Formula; Symmetry; Case; expt.; Theory; Remark; Result
CdInGaTe4; No. 82; -; -; DFT-LDA; -; theoretical smallest direct gap 0.823 eV
In4NSb2As; No. 25; -; -; DFT (PBEsol); -; formation energy 0.1 eV per atom
SrMgS2; P4/mmm; -; -; DFT (PBEsol); -; theoretical band gap 1.6 eV
SrSiF; R-3m; -; -; DFT (PBEsol); -; formation energy -2.1 eV per atom
HfSnPtSe6; No. 149; -; -; r2SCAN+rVV10; -; electron effective mass 0.64 electron masses
CrB-type HfAl; Cmcm; -; formation enthalpy = -79.79 kJ/mol (direct synthesis calorimetry); r2SCAN-L; doubtful: it includes the strain energy of another functional's geometry; formation energy -0.4 eV per atom
Mg3ZnO4; No. 166; -; -; HSE06 hybrid DFT; -; theoretical smallest direct gap 5.224 eV
GaAl4BAs6; No. 8; -; -; r2SCAN+D3(BJ); doubtful: it includes the strain energy of another functional's geometry; formation energy -0.4 eV per atom
V2NiPd5; No. 139; -; -; PET-OMat-S (machine-learned potential); -; volume 14 Å³ per atom
DyHBr2; No. 194; -; -; MACE-MPA-0 (machine-learned potential); doubtful: it includes the strain energy of another functional's geometry; formation energy -1.7 eV per atom
rhombohedral BaTiO3; No. 160; -; BaTiO3 (P4mm): formation enthalpy = -1660 kJ/mol, or -3.441 eV/atom (298 K, Barin's thermochemical tables); r2SCAN meta-GGA; -; formation energy -3.5 eV per atom
Ba2EuCaMg2; No. 139; -; -; HISS; not the ground state; theoretical band gap 0.0 eV
K2Na2HfTe4; No. 21; -; -; HSE06 hybrid DFT; -; formation energy -1.1 eV per atom
Hf3TaP; No. 221; -; -; r2SCAN meta-GGA; -; "density 11.49 g/cm³; mean distance to the nearest neighbour 2.579 Å; lattice constant a 4.763 Å; mean distance from the P site to its 6 nearest neighbours 2.381 Å"
HgV2O6; No. 38; -; HgV2O6 (Pbca): volume = 11.69 Å³/atom (293 K, diffraction); DFT (PBEsol); -; volume 18 Å³ per atom
Ti2Ge5C7; R3m; +2.4% biaxial strain in the (0001) plane, other dimensions held; -; HSE06 hybrid DFT; -; theoretical band gap 1.6 eV
Rb2SeO2F4; I4/m; on the lattice of Rb2TeO2F4; -; r2SCAN+D3(BJ); "doubtful; without LO-TO splitting"; highest zone-center phonon 858 cm⁻¹
TiS2; P42/mnm; at 6 GPa; TiS2 (C2/m) at ambient pressure: volume = 39.12 Å³/atom (diffraction); HISS; -; volume 18 Å³ per atom
SrAl2HfO6; R3; -; -; DFT (PBEsol); -; bulk modulus 166 GPa
Ni3C; No. 167; -; Ni3C (hexagonal, R-3c): formation enthalpy = 36 kJ/mol (298 K); r2SCAN+rVV10; -; formation energy 0.1 eV per atom
Ga3AlPN3; Pm; -; -; mBEEF; doubtful: the gap is so narrow that the bands may be crossed or inverted; theoretical band gap 0.1 eV
MgZnCdSeTe2; No. 5; -; -; r2SCAN meta-GGA; -; static dielectric constant 9
Cu3SbS4; P-43m; +2.4% uniaxial strain along [111]; -; v2-sregTM; -; density of states within about 0.2 eV of the Fermi level 0.271 states/eV per atom
MnCo2AuN; No. 123; -; -; DFT (PBEsol); -; volume 11 Å³ per atom
Na2CaSnSTe3; No. 8; -; -; HSE06 hybrid DFT; -; theoretical band gap 1.9 eV
LaRu2SiAs; No. 107; +1% biaxial strain in the (001) plane; -; HISS; -; theoretical band gap 0.0 eV
Ga3AsN2; No. 119; -; -; BEEF-vdW; -; density of states within about 0.2 eV of the Fermi level 0.109 states/eV per atom
B2 IrAl; No. 221; -; -; DFT (PBEsol); without LO-TO splitting; highest zone-center phonon 294 cm⁻¹
MoWSi2C4; No. 156; -; -; HISS; -; volume 11 Å³ per atom
Zr2SnAsTe2; No. 115; -; -; vdW-DF-cx; doubtful: it includes the strain energy of another functional's geometry; formation energy -0.8 eV per atom
ScGaN2; No. 166; +1% uniaxial strain along [0001]; -; DFT (PBEsol); -; "energy relative to the unstrained cell 1.191 meV/atom; uniaxial stress, positive in tension 3.900 GPa"
NiRh2Zn3; No. 123; -; -; BEEF-vdW; -; formation energy -0.4 eV per atom